Within r2SCAN meta-GGA, F5MgRh (space group C2/c, no. 15) is found to have a magnetic moment of 0.00 μB per atom.
Cs3OCl (space group Pnma) was studied in HSE06 hybrid DFT, where its calculated least direct gap equals 3.08 eV.
Within HSE (33% exact exchange) defect and phase energies in mass action, zinc-doped GaAs with a dopant concentration of 10^20.21 cm⁻³, annealed at 475 °C after growth at 1000 °C, an anion share of 0.73 and a hydrogen partial pressure of 10^−1 bar is found to have a supersaturation of -0.0672 eV.
CoTeTi (space group F-43m, no. 216) was studied in r2SCAN+rVV10, where its formation energy equals -0.38 eV per atom.
Lu3Pt (space group Pnma, no. 62) was studied in r2SCAN meta-GGA, where its volume equals 25.3 Å³ per atom.
4H-SiC, doped with 10^18.6 cm⁻³ Al, grown at 2200 °C with anion share 1 and 10^−1 bar of hydrogen was studied in VASP (PBEsol) (remark: hydrogen from H2 or its compound with the anion, whichever gives it the lower chemical potential; in holes, at the solubility limit), where its log10 of the doping limit per cm³ equals 20.70.
half-Heusler GaLiSi was studied in r2SCAN+rVV10, where its magnetic moment equals 0.00 μB per atom.
niobium-doped WS2 containing 50 mol% WSe2, with a dopant concentration of 10^19.6 cm⁻³, grown at 1050 °C and anion share 0.7 was studied in VASP (PBEsol with hybrid band edges), where its log10 of the holes per cm³ equals 18.58, its acceptor level equals 0.163 eV, its log10 of the solubility per cm³ equals 20.62 and its supersaturation equals -0.682 eV.
Within r2SCAN meta-GGA, the (331) surface of LiScRuGe (space group F-43m) is found to have a surface energy of 1.09 J/m².
RbCuCl2 (space group R-3m) was studied in r2SCAN+rVV10, where its formation energy equals -1.35 eV per atom.
HO–Si–O–Si–CN dimers at −1% strain was studied in r2SCAN ΔSCF with a full core hole, where its N 1s shift equals -0.91 eV, its Si 2p shift of the left atom equals 1.33 eV and its Si 2p shift of the right atom equals 1.53 eV.
Within RPBE, Cu3Pd/Cu(111) under +2% strain at 400 °C and 100 Pa (remark: counted from water less hydrogen) is found to have an energy of adsorbed O of 1.10 eV.
Na3SbS4 (space group Cmc21) was studied in r2SCAN meta-GGA, where its density equals 2.84 g/cm³, its energy above competing phases equals -14 meV/atom and its cohesive energy equals 3.14 eV/atom.
When InCl (P213) is measured, the volume is 29.56 Å³/atom (diffraction). Within r2SCAN+rVV10, InCl (space group P4/nmm) is found to have a volume of 29.2 Å³ per atom.
BrNbO2 (space group Pbcm, no. 57) was studied in HSE06 hybrid DFT, where its calculated least direct gap equals 2.78 eV.
RbPbBiF6 (space group Imm2) was studied in r2SCAN meta-GGA, where its formation energy equals -2.68 eV per atom.